First-principles data

Q: What does rVV10 give for a 2D sheet of I2 Zn1 (#137) (layer count 3)?
A: The ionization potential (IP) is 6.0 eV.

Q: What does r2SCAN+rVV10 give for a sheet of 3R-WS2 (R3m) (1 layer)?
A: The ionization potential (IP) is 5.9 eV.
In the lab, WS2 (R3m) shows an ionisation energy of 5.74 eV (film, 1 layer).